Within an optimally tuned hybrid (PBE-based, with a spin-orbit correction), GdFeO3-type barium zirconium sulfide is found to have a calculated difference between the minimum direct gap and the fundamental gap with the optimally tuned hybrid functional of 0.00 eV.
SrV10O15 in Cmce, orthorhombic was studied in r2SCAN+U, where its ρ equals 5.00 g/cc and its energy relative to the most stable decomposition products equals -17 meV/atom.
Within HSE06 hybrid DFT, Mn2SiO5 in Pnnm, orthorhombic is found to have a calculated minimum vertical gap between the valence and conduction bands of 2.95 eV.
Within a fit to the RPA's screening (on r2SCAN's bands), beta-germanium diselenide is found to have an inverse screening length μ of 1.14 Å⁻¹.
Cu12Ga in R-3, rhombohedral was studied in r2SCAN meta-GGA, where its formation enthalpy equals 0.0 eV per atom.
the (110) ordered Hf0.5Ti0.5Ru surface in Fm-3m, cubic was studied in learned potential, on a structure that it relaxed and DFT didn't, where its ML-potential ΔE_ads(CO) on the ML-relaxed, not DFT-relaxed, structure equals -2.00 eV.
The (010) surface of MoZn4In7Sn4P15Cl in P1 was studied in r2SCAN meta-GGA, where its surface energy γ equals 0.6 J m-2.
the (100) NaCoGa6 surface in P4/mmm, tetragonal (no spin) was studied in r2SCAN meta-GGA, where its surface energy γ equals 0.8 J m-2.
Sc5GeS5 in C2/m was studied in r2SCAN meta-GGA, where its V/N equals 20 Å3/atom.
Within r2SCAN meta-GGA, a neutral Al vacancy in AlBO3 in C2/c is found to have a change in total cell magnetization due to one vacancy of 2.76 Bohr magnetons.
the (0001) MnPd6Bi surface in R-3m, rhombohedral was studied in r2SCAN meta-GGA (remark: on (0001), with the saddle 0.27 eV below the gas), where its r²SCAN barrier height E_b for dissociative chemisorption of gaseous H2S equals 0.00 eV.
Within G0W0 from r2SCAN, Be2C in Fm-3m (start: r²SCAN) is found to have a smallest vertical quasi-particle gap at the G₀W₀ level with an r²SCAN reference of 5.55 eV and a difference between the direct and fundamental band gaps (G0W0 from r2SCAN) of 3.33 eV.
Within r2SCAN+rVV10, WC-type zirconium monotelluride is found to have a ρ of 7.57 g/cc, an energy relative to the most stable decomposition products of -52 meV/atom, a cohesion energy of 5.32 eV per atom and a density of states at the Fermi energy of 0.12 per eV per atom.
low-temperature LiGaSi2O6 clinopyroxene was studied in r2SCAN meta-GGA, where its V/N equals 10 Å3/atom. As measured, it has a volume of 10.03 Å³/atom (100 K, diffraction).
Ga7P7H3Cl3 in Cm, monoclinic was studied in r2SCAN+rVV10, where its net magnetization equals 0.0 Bohr magnetons per atom.
Within r2SCAN+rVV10, GeSi11C12 in P3m1, trigonal is found to have a B_0 of 226 GPa.
Within HSE06 hybrid DFT, PbAl4O8 in C2/m, monoclinic is found to have a calculated minimum vertical gap between the valence and conduction bands of 3.94 eV.
Within r2SCAN meta-GGA, CuTaSe2 in P63mc is found to have a G of 51 GPa and a Young's modulus of elasticity of 132 GPa.
Within r2SCAN+D4, boron monoselenide (BSe) in R3m, rhombohedral is found to have a ρ of 4.56 g/cc and an energy relative to the most stable decomposition products of 30 meV/atom.
AgAlTeSe in I2_12_12_1, orthorhombic was studied in r2SCAN+rVV10, where its B_0 equals 53 GPa.
Within r2SCAN meta-GGA, C14 LuMg2 in P63/mmc is found to have a B_0 of 48 GPa.
Within r2SCAN+rVV10, the (001) LiInHfZrS6 surface in C2/c, monoclinic is found to have a surface energy γ of 0.6 J m-2.
Ir6In2SnB3 in P-62m, hexagonal (no spin) was studied in r2SCAN meta-GGA, where its formation enthalpy equals -0.3 eV per atom.
Ni6Pd5Ge6 in I4/mmm, tetragonal was studied in r2SCAN meta-GGA, where its net magnetization equals 0.0 Bohr magnetons per atom.
Within r2SCAN+D4, vanadium pentoxide (V2O5) in P4_2/m, tetragonal is found to have a G of 49 GPa and a Young's modulus of elasticity of 122 GPa.
Within r2SCAN meta-GGA, sodium antimonate (NaSbO3) in R-3c, rhombohedral is found to have a calculated band gap of 1.9 eV. In the lab, NaSbO3 (ilmenite, R-3) shows a band gap of 3.6 eV.
Within r2SCAN meta-GGA, Mg4Ta6Mo6Ga2C9 in C2/m, monoclinic is found to have a formation enthalpy of -0.4 eV per atom.
LuO(OH) in Pnma was studied in HSE06 hybrid DFT, where its calculated minimum vertical gap between the valence and conduction bands equals 6.13 eV.
the (20-1) PaOI3 surface in C2/m, monoclinic was studied in r2SCAN+rVV10, where its surface energy γ equals 0.1 J m-2.
Ge2Se3 in P-31m, trigonal was studied in HSE06 hybrid DFT, where its formation enthalpy equals -0.3 eV per atom.
Within r2SCAN+U, Li3Mn4O8 in P43212 is found to have a formation enthalpy of -2.1 eV per atom.
Within r2SCAN meta-GGA, the (103) Cu2RhSiTe4 surface in I-42m, tetragonal is found to have a surface energy γ of 0.2 J m-2.